When GdAl22O34 (space group P-1, no. 2) is calculated with r2SCAN meta-GGA, the B0 is 167 GPa.

We ran r2SCAN+rVV10 on GeTe2 (space group P2_1/c, no. 14) and found that its B0 is 15 GPa.

We ran r2SCAN+rVV10 on Na3NdBr6 (space group R-3, no. 148) and found that its B0 is 15 GPa.

We ran r2SCAN+rVV10 on Ga2BiAs (space group I-42d, no. 122) and found that its B0 is 57 GPa.

When orthorhombic antiperovskite Ba3GeO is calculated with r2SCAN meta-GGA, the B0 is 40 GPa.

We ran r2SCAN meta-GGA on Sc2SnI2 (space group R-3m) and found that its B0 is 17 GPa.

When BaGe7N10 (space group Pc, no. 7) is calculated with r2SCAN meta-GGA, the B0 is 126 GPa.

When NaGdCu6O8 (space group Pm-3) is calculated with r2SCAN+U, the B0 is 161 GPa.

When Ac3InS6 (space group Cmc2_1, no. 36) is calculated with r2SCAN+rVV10, the B0 is 58 GPa.

When ordered Hg0.5Zn0.5SiAs2 (space group I-4, no. 82) is calculated with r2SCAN+rVV10, the B0 is 75 GPa.

When SmPd2Ga2 (space group I4/mmm) is calculated with r2SCAN meta-GGA, the B0 is 108 GPa.

When Cu2SiTe2Se (space group Cmc2_1, no. 36) is calculated with r2SCAN meta-GGA, the B0 is 61 GPa.

We ran r2SCAN meta-GGA on filled skutterudite SrFe4Sb12 and found that its B0 is 63 GPa. As measured, SrFe4Sb12 (Im-3) has a bulk modulus of 91 GPa (filled skutterudite, 300 K, high-pressure synchrotron powder XRD).

We ran r2SCAN+U on Cu5VO6(AsO4) (space group P2_1/c, no. 14) and found that its B0 is 57 GPa.

When In2SiTe6 (space group C2/c, no. 15) is calculated with r2SCAN+rVV10, the B0 is 16 GPa.

We ran r2SCAN meta-GGA on Pt3Se2 (space group R32, no. 155) and found that its B0 is 131 GPa.

When Pr4N3 (space group R-3m) is calculated with DFT (PBEsol), the B0 is 84 GPa.

When tetragonal HgO is calculated with r2SCAN meta-GGA, the B0 is 130 GPa. Experiment gives HgO (Pnma) a bulk modulus of 44 GPa.

When Zr2Pd2Au (space group Cmcm) is calculated with r2SCAN meta-GGA, the B0 is 150 GPa.

We ran r2SCAN+U on LiMnVF6 (space group P321, no. 150) and found that its B0 is 84 GPa.

We ran r2SCAN meta-GGA on Ti2Ag (space group I4/mmm, no. 139) and found that its B0 is 121 GPa.

When Gd3AlO (space group P4/mbm, no. 127) is calculated with r2SCAN meta-GGA, the B0 is 79 GPa.

When Sr6BiAl(BO3)6 (space group R-3, no. 148) is calculated with r2SCAN meta-GGA, the B0 is 89 GPa.

We ran r2SCAN meta-GGA on HfZn4 (space group Imma, no. 74) and found that its B0 is 107 GPa.